NaAlS2 (R3m); PET-OMat-S (machine-learned potential); elastic modulus C44 18.30 GPa; Hill-averaged Poisson ratio 0.266; polycrystalline longitudinal sound velocity 6.191 km s⁻¹; v_t (polycrystal) 3.494 km s⁻¹; θ_D from the mean sound velocity 438.3 K
BeCd2Hg3Te6 (P3m1); HISS; calculated band gap E_g 1.00 eV
orthorhombic Al2CoY (Cmcm), on the lattice of YPdAl2; GGA-PBEsol; DOS within ~0.2 eV of E_F 0.832 states/eV per atom
rhombohedral Al7As3P2Sb2 (R3m), +3% biaxial strain in the (10-10) plane; r²SCAN; atomic volume 25.0 Å^3/atom
monoclinic I2Rb (C2/m); RS-DDH; calculated band gap E_g 2.95 eV
cubic Be4OTe3 (P-43m); HSE (remark: doubtful: it includes the strain energy of another functional's geometry); alloy formation enthalpy from the F-43m parent compounds BeTe and BeO 430.5 meV per atom
monoclinic Mg2O3SZr (Cm); MACE-MPA-0 (machine-learned potential); v_t (polycrystal) 3.428 km s⁻¹; θ_D from the mean sound velocity 458.4 K
rhombohedral AlAsGaSb (R3m); optB88-vdW (remark: doubtful: it includes the strain energy of another functional's geometry); heat of formation -0.30 eV atom⁻¹
monoclinic Cu4Ga2Ni5Pt (C2/m); HSEsol (remark: doubtful: it relaxed to a cell whose proportions differ from the given one's by over 8%); calculated band gap E_g 0.00 eV
wurtzite CdO (P63mc), started as Cmc21; SevenNet-0 (machine-learned potential); energy difference ΔE with respect to the wurtzite phase 0.000 meV per atom
hexagonal HfO4Si (P6_3mc); PBEsol+U; atomic volume 23.0 Å^3/atom [experimental value: HfO4Si (I41/amd): volume = 10.73 Å³/atom (diffraction)]
FeB-type SiTi; BEEF-vdW; atomic volume 14.8 Å^3/atom